{"compound": "PbCdOCl2", "space_group": "P21/c", "method": "M06-SX", "computed widest gap in the density of states around E_F [eV]": 4.742, "computed HOMO-LUMO energy gap ΔE_HL [eV]": 4.742}
{"compound": "(010)-oriented MnRhP surface", "space_group": "Pnma, orthorhombic", "system": "5.4 Å thick film", "method": "HSE06", "computed bandgap energy [eV]": 0.0}
{"compound": "(11-20)-oriented Ta2W2Mo surface", "space_group": "R-3m, rhombohedral", "system": "9.0 Å thick film", "method": "r2SCAN+SOC", "specific surface energy [J/m^2]": 3.1}
{"compound": "CN", "space_group": "Pnnm, orthorhombic", "method": "HSE06", "cell parameter a [Å]": 3.912, "unit-cell parameter b [Å]": 5.263, "lattice parameter c [Å]": 2.357, "expt.": "a = 3.935 Å (single crystal, synchrotron single-crystal XRD, on the paper's own axes)"}
{"compound": "(001)-oriented WInO4 surface", "space_group": "P21/c, monoclinic", "system": "8.0 Å thick film", "method": "PET-OMAD-S (machine-learned potential)", "specific surface energy [J/m^2]": 1.0}
{"compound": "Ra2CaWO6", "space_group": "Fm-3m, cubic", "method": "PBEsol", "modulus of rigidity (Hill average) [GPa]": 68.06, "E_VRH [GPa]": 172.0, "elastic stiffness constant C11 [GPa]": 230.2, "elastic stiffness constant C12 [GPa]": 66.82, "elastic stiffness constant C44 [GPa]": 60.25}
{"compound": "TaNiAl2", "space_group": "P4/mmm, tetragonal", "method": "SevenNet-l3i5 (machine-learned potential)", "formation energy [eV per atom]": -0.4}
{"compound": "In6As5Sb", "space_group": "C2, monoclinic", "method": "HSE06", "computed widest gap in the density of states around E_F [eV]": 0.357, "computed HOMO-LUMO energy gap ΔE_HL [eV]": 0.357}